DFT results

ordered Ta₀.₂₅Nb₀.₇₅P [C2], uniaxially strained by -1.5% along [100] by rev-vdW-DF2 => average volume per atom 15.8 Å^3/atom
rock-salt AlN by MS2 => average volume per atom 8.3 Å^3/atom; vs measured: AlN (P63mc): volume = 10.43 Å³/atom (diffraction)
GeRu [Pm3̄m], uniaxially strained by -2.4% along [001] by PBEsol => average volume per atom 13.3 Å^3/atom
C₆PbSi₅ [P3m1] by r2SCAN => average volume per atom 11.5 Å^3/atom
GeN₂OSi [Cc], +1.5% equibiaxial strain in (001) by PBE => average volume per atom 13.5 Å^3/atom
MnP-type PtGe [Pnma] by PBEsol => average volume per atom 16.2 Å^3/atom; vs measured: volume = 16.08 Å³/atom (diffraction)
Ge₄Pb₃Si [P4̄3m] by PBE => average volume per atom 30.2 Å^3/atom
CoCuNi [P3m1], +1.5% equibiaxial strain in (101̄0) by LDA => average volume per atom 10.5 Å^3/atom
EuO₃Ti [Pm3̄m], +1.2% equibiaxial strain in (110) by PBEsol => average volume per atom 11.8 Å^3/atom; vs measured: unstrained EuO3Ti (Pm-3m): volume = 11.91 Å³/atom (diffraction)
Cs₃Sb [P6₃/mmc] by WC => average volume per atom 46.9 Å^3/atom
simple cubic Sb by PET-OMAD-S (machine-learned potential) => average volume per atom 28.7 Å^3/atom; vs measured: volume = 31.55 Å³/atom (diffraction)
CuPt-ordered Ga2PAs [R3m], -1% biaxial strain in the (0001) plane by MACE-MPA-0 (machine-learned potential) => average volume per atom 21.9 Å^3/atom